Computed values

Compound; Space group; System; Theory; Remark; Result; lab value
TaNbN2; P3m1; -; PET-MAD-S 1.6 (machine-learned potential); -; "elastic stiffness coefficient c44 184.4 GPa; νH 0.213"; -
Tl3Cl2I(11-20) slab; P-6m2; 6.9 Å film; GGA-PBE; -; VBM depth below vacuum 5.41 eV; -
HfTi3(110) slab; P4/mmm; 6.4 Å film; r2SCAN+SOC; -; density of states N(E) averaged over approximately EF ± 0.2 eV 2.070 states/eV per atom; -
orthorhombic ZnCl2(100) slab; -; 9.6 Å film; TPSS; -; VBM depth below vacuum 7.17 eV; -
CoPdPt2Ge2Si2; I4mm; -; GGA-PBEsol; -; "D_calc 11.12 g/cm3; avg. NN distance rNN 2.413 Å; unit cell dimension a 4.779 Å; unit-cell parameter c 9.899 Å; average distance d_avg from Pd to the 6 nearest atoms 2.536 Å; average distance d_avg from Co to the 6 nearest atoms 2.466 Å"; -
Mg2CdZn3O6; R3; -; GGA-PBEsol; -; "calculated largest eigenvalue gap in the neighborhood of the Fermi level 1.199 eV; calculated energy of the lowest unoccupied state relative to the highest occupied state 1.199 eV"; -
Ga2TeS; -; two-dimensional crystal; GGA-PBE; -; calculated E_gap 0.94 eV; -
BiIr2NbS8; -; neutral S vacancy (site 5 of 8) in a sheet, 36-atom cell; GGA-PBEsol; doubtful; electron affinity 5.61 eV; -
TaWS4; -; two-dimensional crystal; GGA-PBE; -; electron work function 5.83 eV; -
Au4Ag(001) slab; C2/m; 6.1 Å film; GGA-PBEsol; -; electron work function 5.08 eV; -
Cd2SSe; P3m1; -; PET-OMat-S (machine-learned potential); -; formation energy from the elements -0.63 eV per atom; -
PtO2; P63mc; two-dimensional crystal, 2 layers; DFT-LDA; -; calculated E_gap 1.39 eV; PtO2 (P-3m1): band gap 1.3 eV (film, optical)
NiAl; R-3m; neutral H interstitial, under +1.6% of biaxial strain in the (0001) plane ({111} on the underlying cubic axes), 32-atom cell; rev-vdW-DF2; -; density of states N(E) averaged over approximately EF ± 0.4 eV 0.467 states/eV per atom; -
Pt6Li3Pd; Pm; -; DFT-LDA; -; density of states N(E) averaged over approximately EF ± 0.4 eV 0.700 states/eV per atom; -
orthorhombic WP2(010) slab; -; 16.7 Å film; GGA-PBEsol; -; electron work function 4.96 eV; -
Mn3Sn(0001) slab; P63/mmc; 6.4 Å film; GGA-PBEsol; -; electron work function 4.54 eV; -